Calculated properties

Task: estimate the DFT (PBEsol) result for La3AuN (space group Cmcm, No. 63).
Answer: V/N 24.5 Å³ per atom

Task: estimate the r2SCAN meta-GGA result for Ti3AlSi5 (space group Cmcm, No. 63).
Answer: V/N 14.4 Å³ per atom

Q: What does r²SCAN+rVV10 give for Ba2HfO4 (space group I4/mmm, No. 139)?
A: The V/N is 16.5 Å³ per atom.

Task: estimate the r2SCAN meta-GGA result for MoGaAl (space group P3_212, No. 153).
Answer: V/N 15.1 Å³ per atom

Task: estimate the r2SCAN meta-GGA result for PuNi3-type YIr3.
Answer: V/N 17.5 Å³ per atom

Task: estimate the r2SCAN meta-GGA result for AgNbO2F2 (space group Cmmm).
Answer: V/N 14.3 Å³ per atom

Q: What does r2SCAN meta-GGA give for ScCo4B4 (space group P2/c, No. 13)?
A: The V/N is 9.6 Å³ per atom.

Q: What does r²SCAN+rVV10 give for Ba2Si2P (space group Fmmm, No. 69)?
A: The V/N is 30.1 Å³ per atom.

Q: What does r2SCAN meta-GGA give for Li2TiN2 (space group P-3m1, No. 164)?
A: The V/N is 8.8 Å³ per atom.

Task: estimate the r2SCAN meta-GGA result for NaLiBe3O4 (space group I4/m, No. 87).
Answer: V/N 7.9 Å³ per atom

Task: estimate the r2SCAN meta-GGA result for Y3PdCu (space group R3, No. 146).
Answer: V/N 24.3 Å³ per atom

Q: What does r²SCAN+U give for Ti8Nb3SbO26 (space group P2/m, No. 10)?
A: The V/N is 12.8 Å³ per atom.

Q: What does r2SCAN meta-GGA give for CaTi36Si17N18 (space group P-6m2)?
A: The V/N is 12.4 Å³ per atom.

Task: estimate the HSE06 hybrid DFT result for BaLaScO4 (space group Pnma, No. 62).
Answer: V/N 15.4 Å³ per atom

Task: estimate the r²SCAN+U result for Mg4NiO5 (space group P2/m).
Answer: V/N 9.5 Å³ per atom

Task: estimate the r2SCAN meta-GGA result for Mo3Ni20B6 (space group C2/m).
Answer: V/N 9.9 Å³ per atom

Task: estimate the r²SCAN+rVV10 result for Cs4Mg3H10 (space group I4/mmm, No. 139).
Answer: V/N 16.6 Å³ per atom

Q: What does r²SCAN+rVV10 give for NiMnF8 (space group I-4, No. 82)?
A: The V/N is 11.0 Å³ per atom.

Q: What does r2SCAN meta-GGA give for PaCo2Si2 (space group I4/mmm, No. 139)?
A: The V/N is 14.7 Å³ per atom.

Q: What does r²SCAN+rVV10 give for SnSi9 (space group P2/c)?
A: The V/N is 21.3 Å³ per atom.

Task: estimate the r2SCAN meta-GGA result for LiSbO3 (space group R-3, No. 148).
Answer: V/N 11.3 Å³ per atom
Measurements on LiSbO3 (Pnna) find a volume of 10.78 Å³/atom (diffraction).

Task: estimate the r2SCAN meta-GGA result for Pt2CoAl (space group P4/mmm, No. 123).
Answer: V/N 13.8 Å³ per atom

Q: What does r²SCAN+rVV10 give for Rb3Sr2TaO6 (space group C2/m, No. 12)?
A: The V/N is 17.1 Å³ per atom.

Q: What does r²SCAN+U give for Ba7PbCu4Ir4O24 (space group P2, No. 3)?
A: The V/N is 13.3 Å³ per atom.

Task: estimate the r2SCAN meta-GGA result for SrCu2GeS4 (space group P3_121, No. 152).
Answer: V/N 20.7 Å³ per atom
When SrCu2GeS4 (P32) is measured, the volume is 20.81 Å³/atom (diffraction).

Q: What does r²SCAN+rVV10 give for LiMgGeO2(BO3) (space group Pbam, No. 55)?
A: The V/N is 8.8 Å³ per atom.

Task: estimate the r2SCAN meta-GGA result for InHf4S8 (space group R3m).
Answer: V/N 27.1 Å³ per atom

Q: What does r²SCAN+U give for Mg2Ni2Ta2O9 (space group P-3c1, No. 165)?
A: The V/N is 10.7 Å³ per atom.

Task: estimate the r²SCAN+U result for Mg3FeO4 (space group Pm-3m, No. 221).
Answer: V/N 9.6 Å³ per atom

Q: What does DFT (PBEsol) give for Pr2HoTaN4 (space group C2/c, No. 15)?
A: The V/N is 14.1 Å³ per atom.

Q: What does r2SCAN meta-GGA give for Cs2Ac2Ta3NbO14 (space group P4mm, No. 99)?
A: The V/N is 16.1 Å³ per atom.

Task: estimate the DFT (PBEsol) result for CsCl-type RhIn (space group Pm-3m).
Answer: V/N 16.2 Å³ per atom
In the lab, it shows a volume of 16.32 Å³/atom (diffraction).